Calculated properties

Calculations on Al₂V₃ (space group P4/mbm) (pressure: 10 GPa) with r2SCAN yield a reflectivity at 589 nm of 51.53 %, an index of refraction n for 589 nm light of 3.660, a 589 nm extinction coefficient of 2.913, an index of refraction n for 193 nm light of 2.149 and a 193 nm extinction coefficient of 1.621.

With rMS-RPBEl, we obtain for GaLuLa₆O (space group F4̄3m) an electronic density of states near the Fermi level (within about 0.2 eV) of 1.186 states/eV per atom.

Calculations on SnCd₄SiO₈ (space group P2/m) (pressure: 6 GPa) with r2SCAN yield an a of 5.512 Å, a unit cell dimension b of 3.040 Å, a unit-cell parameter c of 9.615 Å, a density of 7.468 g/cm^3, a nearest-neighbor distance averaged over all atoms of 2.018 Å and a shortest bond length from Sn to its first coordination sphere of 2.042 Å.

With r2SCAN, we obtain for AgNb₅ (space group Cmmm) (-1.6% axial strain in the [001] direction) an a of 4.717 Å, a unit cell dimension b of 13.59 Å, a unit-cell parameter c of 3.317 Å, a density of 8.939 g/cm^3, a nearest-neighbor distance averaged over all atoms of 2.786 Å and a shortest bond length from Ag to its first coordination sphere of 2.883 Å.

Calculations on GaInLa₆ (space group P6̄m2) (pressure: 3 GPa) with MS2 yield an electronic density of states near the Fermi level (within about 0.2 eV) of 1.147 states/eV per atom.

With PBEsol, we obtain for Cs4K2SbP (space group P-6m2) a Voigt–Reuss–Hill shear modulus of 5.85 GPa, a Young's modulus (Voigt–Reuss–Hill average) of 15.12 GPa, a second-order elastic constant C11 of 20.61 GPa, a second-order elastic constant C12 of 10.06 GPa and a second-order elastic constant C13 of 6.05 GPa.

With optB88-vdW, we obtain for Hg₄PbSeTe₄ (space group Imm2) an average volume per atom of 36.2 A^3/atom.

With LDA, we obtain for MnP-type RhGe ([010]–[001] shear strain: +1.5%) a calculated E_g of 0.00 eV. When unstrained RhGe (Pnma) is measured, the band gap is 0 eV (a metal, no gap).